When tetragonal Ni₂GeO₄ in I4₁/amd, No. 141 is calculated with hybrid DFT (HSE06), the calculated largest Eg near the Fermi energy is 3.750 eV, the calculated energy gap between occupied and unoccupied states is 3.750 eV and the highest spin magnetic moment among all atomic sites is 1.710 Bohr magnetons. Experimentally, Ni2GeO4 (cubic, Fd-3m) has an ordered moment of 2.2 μB (for Ni, 4.2 K).

We ran hybrid DFT (HSE06) on chlorine incorporated on the tellurium sublattice (site 5 of 5) in trigonal Zn₈Se₃Te₅ in P3m1, No. 156 (site fraction 1/15) (remark: doubtful) and found that its calculated largest Eg near the Fermi energy is 1.207 eV.

When platinum incorporated on the indium sublattice (site 2 of 2) in rhombohedral rubidium scandium indium chloride RbScIn₂Cl₆ in R3, No. 146 (site fraction 1/6) is calculated with hybrid DFT (HSE06), the calculated largest Eg near the Fermi energy is 2.083 eV, the calculated energy gap between occupied and unoccupied states is 0.000 eV, the M_tot per cell is 1 Bohr magnetons and the highest spin magnetic moment among all atomic sites is 0.665 Bohr magnetons.

When a neutral selenium vacancy in orthorhombic Sr₂SnS₃Se in Ama2, No. 40 (cell size N_atoms = 28) is calculated with LC-ωPBE, the calculated largest Eg near the Fermi energy is 7.410 eV and the calculated energy gap between occupied and unoccupied states is 7.410 eV.

When a neutral Pt-on-Zr antisite in ZrPtSSe3 in Pm (24-atom cell) is calculated with HSE06+D3(BJ), the calculated largest Eg near the Fermi energy is 0.907 eV and the calculated energy gap between occupied and unoccupied states is 0.907 eV.

We ran hybrid DFT (HSE06) on K substituting for Sr in perovskite SrHfS3 in Pnma (1 in 8) and found that its calculated largest Eg near the Fermi energy is 2.278 eV and its calculated energy gap between occupied and unoccupied states is 0.000 eV.

We ran HSEsol on a neutral tantalum vacancy in 6H-Ba₃SrTa₂O₉ (cell size N_atoms = 30) (remark: doubtful: the cell, or its vacuum, may be too small for this result) and found that its calculated largest Eg near the Fermi energy is 2.599 eV, its calculated energy gap between occupied and unoccupied states is 1.059 eV, its M_tot per cell is 1 Bohr magnetons and its highest spin magnetic moment among all atomic sites is 0.295 Bohr magnetons.

We ran GW (G₀W₀@r2SCAN) on orthorhombic calcium aluminum oxide Ca₂Al₂O₅ in Ima2, No. 46 and found that its calculated largest Eg near the Fermi energy is 5.771 eV and its calculated energy gap between occupied and unoccupied states is 5.771 eV.

When Ruddlesden-Popper Sr2TiO4 in I4/mmm is calculated with r2SCANh, the calculated largest Eg near the Fermi energy is 3.264 eV and the calculated energy gap between occupied and unoccupied states is 3.264 eV. In the lab, it shows a band gap of 3.52 eV (powder, 295 K, diffuse reflectance).

We ran DFT (PBEsol) on a neutral calcium vacancy (next to 4 Se and 2 Te) in tetragonal Ca₅Se₄Te in I4/m, No. 87 (cell size N_atoms = 30) and found that its calculated largest Eg near the Fermi energy is 1.837 eV and its calculated energy gap between occupied and unoccupied states is 0.000 eV.

We ran r2SCAN-L on rhombohedral MgCdSTe in R3m, No. 160 and found that its calculated largest Eg near the Fermi energy is 0.719 eV and its calculated energy gap between occupied and unoccupied states is 0.719 eV.

We ran hybrid DFT (HSE06) on mercury incorporated on the gold sublattice in orthorhombic cesium gold hydride Cs₄AuH₃ in Pmmm, No. 47 (site fraction 1/4) and found that its calculated largest Eg near the Fermi energy is 2.077 eV and its calculated energy gap between occupied and unoccupied states is 0.000 eV.

When neutral selenium on the sulfur site in trigonal Sr₃SSe₂ in P3̄m1, No. 164 (cell size N_atoms = 24) is calculated with DSH, the calculated largest Eg near the Fermi energy is 3.934 eV and the calculated energy gap between occupied and unoccupied states is 3.934 eV.

When rhombohedral cadmium sulfide CdS in R3m, No. 160 is calculated with hybrid DFT (HSE06), the calculated largest Eg near the Fermi energy is 2.170 eV and the calculated energy gap between occupied and unoccupied states is 2.170 eV. As measured, CdS (P63mc) has a band gap of 2.58 eV (at 1.3 K).

We ran DSH on Co substituting for Ge in α-GeTe in R3m (1 in 16) (remark: doubtful) and found that its calculated largest Eg near the Fermi energy is 0.789 eV and its calculated energy gap between occupied and unoccupied states is 0.789 eV. Experimentally, undoped GeTe (R3m) has an optical gap of 0.8 eV (crystalline, approximate absorption edge, probably Burstein-shifted above the true gap).

When Cl substituting for Br in C2NH8Br in P21/m (1 in 4) is calculated with HSE06+D3, the calculated largest Eg near the Fermi energy is 6.350 eV and the calculated energy gap between occupied and unoccupied states is 6.350 eV.